r2SCAN gives LaY2ScO6 (Cm) a mean atomic volume of 13.9 A^3/atom.
r2SCAN gives AlNbTiW(110) (P4mm, No. 99) (4.6-Å-thick slab) a work function φ of 4.69 eV.
WC predicts that Cu2F6La(110) (C2/m, No. 12) (3.7-Å-thick slab) has a CBM depth below vacuum of 5.26 eV.
HISS gives CdMg2Se5Zn2(11-20) (R3m, No. 160) (4.1-Å-thick slab) a valence band maximum below the vacuum level of 6.68 eV.
r2SCAN gives a neutral Si-on-Ag antisite in AgBaSi (Immm, No. 71) (24-atom simulation cell) a density of electronic states g(E) within roughly 0.4 eV on either side of the Fermi level of 0.550 states/eV per atom.
Experimentally, Nb2O6Sn (C2/c) has a = 17.12 Å (film, 20 nm, X-ray diffraction, on the paper's own axes). HSE06 predicts that Nb2O6Sn (C2/c, No. 15) has an a of 17.15 Å, a b-axis length of 4.873 Å, a c of 5.591 Å, a calculated density of 5.695 g/cm3, an average nearest-neighbor distance ⟨d_NN⟩ of 1.898 Å and an angle β between the conventional lattice vectors a and c of 91.70 °.
HSE06 predicts that a neutral Ag-on-Au antisite in AgAu2Pd5 (Pbam, No. 55) (32-atom simulation cell, with respect to the elemental phases) (remark: doubtful: it includes the strain energy of another functional's geometry) has an E_form of 0.06 eV.
TASK gives a two-dimensional crystal of In2Po5 (C2/m, No. 12) (2 monolayers) a valence band maximum below the vacuum level of 4.67 eV.